DFT results

When Ti2WAl (space group P4/mmm) is calculated with DFT-LDA, the θD from the mean sound velocity is 415.7 K.
We ran GGA-PBEsol on Nb2TiMo (space group P4/mmm) (+0.5% uniaxial strain along [001]) and found that its atomic volume is 17 A^3/atom.
When orthorhombic BeSiN2 (space group Pna21) (-1.6% uniaxial strain along [010]) is calculated with GGA-PBEsol, the maximum first-shell N–neighbour separation r_max is 1.775 angstrom and the mean lateral strain ε_lat is 0.278 %.
When In₂AlP₃ (space group Imm2) is calculated with r²SCAN, the mass density is 4.066 g/cc, the avg. NN distance rNN is 2.428 angstrom, the cell parameter a is 4.066 angstrom, the unit-cell edge length b is 12.20 angstrom, the unit-cell edge length c is 5.757 angstrom and the P-site bond length averaged over the 4 nearest neighbours is 2.493 angstrom.
When HfS₃ (space group P2₁/m) (under uniaxial strain of +3% in the [100] direction, other dimensions fixed) is calculated with TASK, the theoretical minimum direct band gap is 1.966 eV. In the lab, HfS3 (monoclinic ZrSe3-type, P21/m) shows a smallest direct gap of 2.3 eV (nanostructure, UV-vis-NIR absorption).
When HgPbSeTe (space group R3m) is calculated with r²SCAN (remark: without LO-TO splitting), the highest optical phonon frequency at Γ is 143 cm-1.
When Co₂Pt₅Ge₃Si₅ (space group R3m) is calculated with GAM, the atomic volume is 16 A^3/atom.
We ran GGA-PBEsol on PtAg₃Cu₄ (space group Pmm2) ((100) in-plane biaxial strain of +1%) and found that its atomic volume is 14 A^3/atom.
When Ta₈Ru₃Cu₅ (space group P4mm) is calculated with HSE, the density of states within about 0.4 eV of the Fermi energy is 0.323 states/eV per atom.
We ran r²SCAN+D3(BJ) on Se (space group R3̄m) (at a pressure of 4 GPa) and found that its atomic volume is 23 A^3/atom. As measured, Se (P21/c) at ambient pressure has a volume of 28.47 Å³/atom (173 K, diffraction).
We ran r²SCAN on Ge₂Si₅C (space group P3m1) and found that its atomic volume is 18 A^3/atom.
When Ga₇N₃As₃Sb (space group Imm2) is calculated with r²SCAN, the atomic volume is 18 A^3/atom.
We ran PBEsol+DMFT on ZrAlNi6 (space group P4/mmm) (on the lattice of ZrCoNi6) and found that its maximum dynamically screened moment of a d shell in the paramagnetic state is 0.093 μ_B, its largest equal-time local magnetic moment of any d shell is 1.001 μ_B and its mass enhancement m*/m is 1.465.
We ran GGA-PBEsol on VMo3B4 (space group Cmc21) (Cmc21 order with 40% unlike pairs) and found that its atomic volume is 10 A^3/atom.
We ran HSE06+D3 on C₁₃H₁₂N₂O₂ (space group P1̄) ((001) in-plane biaxial strain of +0.8%) and found that its average electron effective mass is 8.01 mₑ.
When D019 Fe₃Ga (parallel (FM) spin order) is calculated with GGA-PBEsol, the cell parameter a is 5.094 angstrom, the unit-cell edge length c is 4.111 angstrom, the mass density is 8.529 g/cc and the avg. NN distance rNN is 2.471 angstrom.
We ran mBEEF on MnGa2Al6 (space group P-62m) (+2% uniaxial strain along [0001]) and found that its atomic volume is 16 A^3/atom.
When Tl₂SrZn₂S₄ (space group C2/m) is calculated with GGA-PBEsol, the lowest zone-centre optic mode frequency (negative when imaginary) is 21.87 cm-1, the average high-frequency dielectric constant is 6.772 and the mean long-wavelength refractive index is 2.602.
When YBO3 (space group R-3c) is calculated with GGA-PBEsol, the hole eff. mass (directional harmonic avg.) is 1.590 mₑ, the VRH shear modulus G is 57.18 GPa, the Hill-averaged Young's modulus is 151.7 GPa, the elastic modulus C11 is 265.5 GPa and the elastic modulus C12 is 120.7 GPa.
When GeC (space group P63/mmc) is calculated with HSEsol, the theoretical band gap is 1.0 eV.
We ran GGA-PBEsol on ZrAlFe₂Ir₂Ga₂ (space group P4̄m2) and found that its mass density is 11.47 g/cc, its avg. NN distance rNN is 2.581 angstrom, its cell parameter a is 4.243 angstrom, its unit-cell edge length c is 6.062 angstrom and its Al-site bond length averaged over the 8 nearest neighbours is 2.554 angstrom.
When EuPdRuGe₂ (space group I4̄m2) is calculated with GGA-PBEsol, the total magnetic moment per atom is 1.4 μB per atom.
We ran mBJ on YZrNO2 (space group I212121) (at 12 GPa) and found that its theoretical band gap is 3.3 eV.
When TaZn7 (space group Fm-3m) (+1.5% uniaxial strain along [111]) is calculated with OFR2, the atomic volume is 15 A^3/atom.